Computed values

Mn3Pt2 (P4/mmm), -1% uniaxial strain along [100] | PET-OMat-S (machine-learned potential) (remark: not the ground state) | elastic strain energy: 0.636 meV atom⁻¹ | uniaxial stress (tension positive): -1.349 GPa
K2AuP (Cmcm) | LDA | calculated band gap: 0.76 eV
S3SeSn6Te2 (Cm) | r2SCAN | B_0: 27 GPa
CdTe2Zn (I-42d) | PBEsol | calculated minimum vertical band gap: 0.888 eV
GeKSb (P6_3mc) | PBEsol | Voigt–Reuss–Hill shear modulus: 17.79 GPa | polycrystalline Young's modulus (Hill): 44.22 GPa | elastic stiffness coefficient c11: 59.52 GPa | elastic stiffness coefficient c12: 18.64 GPa | elastic stiffness coefficient c13: 15.28 GPa
HgSb2 (I4122) | r2SCAN | cell volume per atom: 32.6 Å³/atom
ScAsS2 (P1) | MGGAC | conduction-band effective mass: 0.88 m_0
Ti3Ir2ZnGaAl2 (Amm2) | PBEsol | intrinsic resistivity at 300 K: 90.2 micro-ohm cm
Se2Sn (I-42d) | r2SCAN | static ε_r: 10.0 [experiment: Se2Sn (P-3m1): static permittivity 10 (along c, infrared reflectivity)]
Hg2Mg2S5Zn (R3m) | r2SCAN | cell volume per atom: 23.3 Å³/atom
β-V2O5 (P21/m) | SCAN+rVV10 | cell volume per atom: 11.0 Å³/atom [experiment: V2O5 (Pmmn): volume 12.80 Å³/atom (292 K, diffraction)]
wolframite-type MgWO4 (P2/c), +3.38% shear strain between [100] and [010] | r2SCAN+D3(BJ) | static ε_r: 13.1 [experiment: unstrained MgWO4 (P2/c): static permittivity 18 (298 K, eps11 component, 5-500 kHz)]
Al4PAsSb2 (P-4m2) | PBEsol | minimum optical phonon frequency ω_min at the Γ point (imaginary modes negative): 58.43 cm-1
S3Se3Ti2V (P3m1) | rVV10 | cell volume per atom: 20.5 Å³/atom
AgCdO4P (I-4) | r2SCAN+D3(BJ) | hole eff. mass (directional harmonic avg.): 2.690 m_0
Br3CsSn (R-3c) | r2SCAN+rVV10 | cell volume per atom: 38.2 Å³/atom
HfN2Zn (I-42d), +2.4% biaxial strain in the (001) plane | r2SCAN (remark: without LO-TO splitting) | highest optical phonon frequency at Γ: 740 cm-1
Hf3Si2 (P4/mbm), +0.5% biaxial strain in the (001) plane | PET-OMat-S (machine-learned potential) (remark: without LO-TO splitting) | highest optical phonon frequency at Γ: 396 cm-1
BaCsP (P4/nmm) | SCAN+rVV10 | cell volume per atom: 42.0 Å³/atom
Al3AsP2 (P3m1) | PBEsol+D3 | hole eff. mass (directional harmonic avg.): 0.304 m_0
MgSe4Zn3 (P-43m) | PBEsol | minimum optical phonon frequency ω_min at the Γ point (imaginary modes negative): 65.41 cm-1 | average high-frequency dielectric constant: 6.726 | direction-averaged n(0): 2.594 | signed birefringence (n_ε − n_ω): 0.000
Br6Li2PbSn (Pm) | HSE06 | cell volume per atom: 33.7 Å³/atom
NbRe2Zr (P4/mmm), +2.25% shear strain between [100] and [001] | optB88-vdW | calculated band gap: 0.00 eV
Al2O4Sr (C2), +0.75% biaxial strain in the (010) plane | PBEsol | static ε_r: 11.9
As4BGa2In (R3m) | MACE-MPA-0 (machine-learned potential) | minimum optical phonon frequency ω_min at the Γ point (imaginary modes negative): 37.72 cm-1
Au5Ge (C2/m) | BEEF-vdW (remark: doubtful: it relaxed to a cell whose proportions differ from the given one's by over 8%) | cell volume per atom: 18.8 Å³/atom
AgNO3 (R-3c), +4.5% shear strain between [0001] and [11-20] | r2SCANh | calculated minimum vertical band gap: 3.041 eV
Ca2Rh3Ni2B4 (Fmmm) | SevenNet-0 (machine-learned potential) | minimum optical phonon frequency ω_min at the Γ point (imaginary modes negative): 75.62 cm-1
Cd3S5SeZn3 (P3m1) | PET-OMAD-S (machine-learned potential) (remark: without LO-TO splitting) | highest optical phonon frequency at Γ: 334 cm-1
Ca2O3Sr (P-3m1) | MACE-MPA-0+D3(BJ) (machine-learned potential) | minimum optical phonon frequency ω_min at the Γ point (imaginary modes negative): 121.1 cm-1
BInSb2 (C222) | r2SCAN | calculated density: 6.759 g/cc | ⟨d_NN⟩: 2.586 Å | unit cell dimension a: 3.315 Å | lattice parameter b: 6.639 Å | c-axis lattice parameter: 8.240 Å | mean B-site bond distance (CN = 6): 2.687 Å
F2KTl (R-3m) | HSE06 | calculated band gap: 4.66 eV